- B1 Co2 Mn1 (101) surface (Pnma, No. 62): DFT-r2SCAN workfunction 4.0 eV
- RbPO₃ (rubidium metaphosphate) (Cmcm, No. 63): DFT-HSE06 theoretical bandgap 6.5 eV
- As4 Ba3 Cu6 Mg6 P8 Sr6 (C2/m, No. 12): DFT-HSE06 magnetization M 0.0 μ_B/atom
- MnI₂ (manganese diiodide) (P-3m1, No. 164), scheme: MBD-FI, parts: layers: HSE06+MBD-FI (on r2SCAN+rVV10's structures) exfoliation energy E_exf from HSE06 with the MBD-FI dispersion correction 10.6 meV/Å^2
- LiNbO3-type gallium ferrite: r2SCAN+U weak magnetic polarization (μ0M) 11.9 mT
- HfV4O6 (Pnma): r2SCAN+U mh* along the heaviest direction 24.76 m_e, VB1–VB2 splitting at the VBM 0.06 eV, minimum VB1–VB2 splitting over states near the VBM 0.00 eV, energy separation between the VBM and the opposite-spin valence band edge 0.00 eV
- Li4 Sn1 (R-3m, No. 166): r2SCAN+rVV10 magnetization M 0.0 μ_B/atom
- ZnGeN₂ (zinc germanium nitride) (Pca2₁, No. 29): DFT-r2SCAN mean atomic volume 11 Å³/atom; vs experiment: ZnGeN2 (Pna21): volume = 11.40 Å³/atom (diffraction)
- Ge1 Ni1 Pt1 Si1 (Pmn2₁, No. 31): DFT-r2SCAN magnetization M 0.0 μ_B/atom
- antiferrodistortive strontium titanium oxide: r2SCAN+rVV10 mean atomic volume 12 Å³/atom; vs experiment: volume = 11.84 Å³/atom (diffraction)
- Fe2MnSi (P42/mmc), (211) surface: DFT-r2SCAN surface energy σ 1.7 J/m^2
- Si1 Te4 Y4 (I4/m, No. 87): DFT-r2SCAN bulk modulus B 40 GPa
- SrB7C2N4H3 (P1): DFT-HSE06 theoretical direct band gap 3.49 eV, theoretical Eg (with SOC) 3.42 eV, theoretical density 2.22 g/cm³, energy relative to competing phases 64 meV/atom
- Al3 Cu1 O10 Si2 (Pca2₁, No. 29): DFT-r2SCAN modulus of rigidity 85 GPa, Young modulus 216 GPa
- MoPt3 (C2/m): DFT-r2SCAN mean atomic volume 15 Å³/atom
- As7 Bi1 Ga8 (F-43m, No. 216): DFT-HSE06 magnetization M 0.0 μ_B/atom
- Hf3As2 (Pnma), (001) surface: DFT-r2SCAN workfunction 3.7 eV
- YPbSnGe (Cmcm): DFT (LDA) magnetization M 0.0 μ_B/atom
- Ge1 Sn1 Sr2 Te4 (R-3m, No. 166): DFT-r2SCAN heat of formation -1.0 eV/atom
- Si1 Zn23 Zr6 (Fm-3m, No. 225): DFT-r2SCAN magnetization M 0.0 μ_B/atom
- Au4 Co1 Ru1 Si6 Y3 (I-4m2, No. 119): DFT-r2SCAN theoretical density 8.85 g/cm³, energy relative to competing phases 75 meV/atom, crystal binding energy relative to isolated atoms 5.01 eV/atom, DOS(EF) 0.28 per eV per atom
- Cs1 Sb18 Ti16 (Pmm2, No. 25), ISPIN = 1: r2SCAN+rVV10 heat of formation -0.5 eV/atom
- Ru4ZnAl2Sn (P4/mmm): r2SCAN+rVV10 theoretical density 9.54 g/cm³, energy relative to competing phases 83 meV/atom, crystal binding energy relative to isolated atoms 5.26 eV/atom, DOS(EF) 0.90 per eV per atom
- Ge1 O4 Sn2 (P4₂/mbc, No. 135): DFT-HSE06 theoretical bandgap 2.2 eV
- Cu2NiAlS4 (P-42m), neutral Cu vacancy: DFT-r2SCAN net moment change per monovacancy (ΔM_vac) 0.15 Bohr magnetons
- Na1 O3 W1 (210) surface (P4/mbm, No. 127): DFT-r2SCAN surface energy σ 1.2 J/m^2
- As3 In1 Mg1 Sn1 (Imm2, No. 44): r2SCAN+rVV10 bulk modulus B 56 GPa
- half-Heusler LiMgSb (F-43m, No. 216), Hᵢ: DFT-r2SCAN Eb of one added H atom -1.67 eV, volume change on inserting one H atom 3.3 Å^3, H-induced change in net cell magnetic moment (one atom added) 0.96 Bohr magnetons
- N4 W2 Zr1 (Pbcn, No. 60), elements: metals: DFT-r2SCAN formation energy of the most stable exchange antisite pair 3.81 eV
- TiWO5 (C2/m): r2SCAN+U theoretical density 5.69 g/cm³, energy relative to competing phases 71 meV/atom
- AgCu11Cd6Ge5PoTe24 (P1): HSEsol theoretical bandgap 0.6 eV
- BeO (beryllia) (P4₂/mnm, No. 136), Naᵢ: r2SCAN, against HSE06's band edges donor level below the CBM 1.95 eV, deepest defect level measured from the nearest band edge 1.95 eV